Computed values

Ni4SiPd3 [Pm], spins ferromagnetic by r2SCAN → electronic density of states near the Fermi level (within about 0.2 eV) 0.971 states/eV per atom, spin polarization P close to the Fermi level -54.14 %, highest spin moment of any atom 0.722 Bohr magnetons
CoNiTi2O6 [R3], +3.6% uniaxial strain along [0001] by r2SCAN (remark: not the ground state) → a 5.000 angstrom, lattice parameter c 14.27 angstrom, D$_{calc}$ 4.989 g cm⁻³, ⟨d$_{NN}$⟩ 1.903 angstrom, shortest center-to-vertex distance in the O coordination polyhedron 1.863 angstrom, longest center-to-vertex distance in the O coordination polyhedron 2.177 angstrom
NaLiFe2O4 [P2/m] by PBE → E$_{form}$ -1.46 eV/atom
tin monosulfide [Pnma], uniaxial strain ∥ [001]: +2% by HSE06@PBE → calculated E$_g$ (direct) 1.248 eV; vs experiment: unstrained SnS (orthorhombic layered, Pnma): smallest direct gap 1.33 eV (single crystal, 300 K, spectroscopic ellipsometry)